DFT (PBEsol) predicts that AgCuZnSnSe4 [P1] has an energy relative to the ordered I-4 structure of -3.065 meV/atom.
WC predicts that simple cubic Sb has an average volume per atom of 28.8 Å³ per atom. Experimentally, it has a volume of 31.55 Å³/atom (diffraction).
GLLB-SC predicts that CaInAlSe4 [I-4] (remark: doubtful) has a directionally averaged hole effective mass (harmonic mean) of 1.608 m₀.
DFT (r2SCAN) gives Ru5RhAl6 [Cmmm] a DOS within ~0.4 eV of E_F of 0.637 states/eV per atom.
DFT (r2SCAN) gives MoZrTi2O8 [P422] a unit-cell edge length a of 5.006 angstrom, a c of 4.881 angstrom, a mass density of 5.580 g/cm3, a mean NN distance of 1.936 angstrom, a minimum first-shell coordination distance d_min of O of 1.890 angstrom and a longest O bond length in the first coordination shell of 1.890 angstrom.
hybrid DFT (HSE06) predicts that In3NAs2 [P3m1] has a calculated E_g of 0.00 eV.
r2SCAN+rVV10 predicts that Hf2TaZrS8 [P3m1] has a bulk modulus B_0 of 40 GPa.
EAM (force field) gives MgPt5Al2 [I4/mmm] (remark: doubtful: it relaxed to a cell whose proportions differ from the given one's by over 8%; without LO-TO splitting) a maximum zone-center phonon frequency (no LO-TO splitting) of 381 cm^-1.
DFT (PBEsol) gives Sc2Cr2CSi2 [C2/m] (12 GPa) an average volume per atom of 13.0 Å³ per atom.
DFT (PBEsol) predicts that MgTi4Ag2Zn [R-3m] has a lowest zone-centre optic mode frequency (negative when imaginary) of 62.62 cm^-1.
PBEsol+DMFT gives Ru2Co8In5Ga [I4/mmm] a highest long-lived on-site d-electron moment in the paramagnetic (PM) phase of 0.965 μ_B, a largest unscreened (instantaneous) d-shell local moment of 1.640 μ_B and a quasiparticle mass enhancement factor m*/m_b of 2.397.
PET-OMat-S (machine-learned potential) gives FeRu2 [P21/m] a formation energy per atom of 0.15 eV/atom.
OFR2 gives Cu3AuAg2Zn8 [Pm] (5 GPa) (remark: doubtful: the cells may differ in a second way, such as a distortion that only some of them made, so their differences needn't come from the stated change) a DOS within ~0.4 eV of E_F of 0.271 states/eV per atom.
revPBE0 gives NaLiMgZrSe4 [P2/m] (uniaxial [100] strain of -1%) a calculated E_g of 2.04 eV.
SevenNet-l3i5 (machine-learned potential) gives Ca2FeO3Cl [P4/nmm] ((001) biaxial strain, ε_∥ = +2%, ε_⊥ = 0) a strain-induced change in total energy of 8.222 meV/atom and an average in-plane stress (tensile positive) of 4.202 GPa.
MS1 gives ZrCoGe [Pnma] (+1% biaxial strain in the (001) plane) a DOS within ~0.4 eV of E_F of 0.655 states/eV per atom.
DFT (PBEsol) predicts that NaSr3Ta2O9 [P-3m1] has an average volume per atom of 13.5 Å³ per atom.
DFT (r2SCAN) predicts that InAu2Bi [P-1] has a DOS within ~0.4 eV of E_F of 0.331 states/eV per atom and an energy relative to the ordered Pmmn structure of -0.975 meV/atom.
SevenNet-l3i5 (machine-learned potential) gives ZrTiNi2Ge4 [P4mm] an average volume per atom of 15.2 Å³ per atom.
DFT (r2SCAN) gives ScAgGa [P-62m] a formation energy per atom of -0.43 eV/atom.
rev-vdW-DF2 predicts that V3ZrS3Se5 [Cm] has a formation energy per atom of -0.94 eV/atom.
SOGGA11 gives V7Ru [I4/mmm] (-3% uniaxial strain along [001]) an average volume per atom of 13.9 Å³ per atom.
DFT (PBEsol) gives Fe3Ni2 [P4/mmm] (uniaxial [100] strain of +1.6%) a magnetic moment of 1.72 μB/atom. Experimentally, unstrained Fe0.6Ni0.4 (alloy, Fm-3m) has a saturation moment per atom of 1.82 μB.
DFT (PBEsol) gives CdH12TeO9 [R3] a calculated E_g of 4.24 eV.